First-principles data

crystal & space group & method & atomic volume [Å³/atom] & experiment \\
\hline
cubic perovskite BaRuO3 & Pm-3m & GGA-PBE & 13 & BaRuO3 (R-3m): volume = 13.78 Å³/atom (diffraction) \\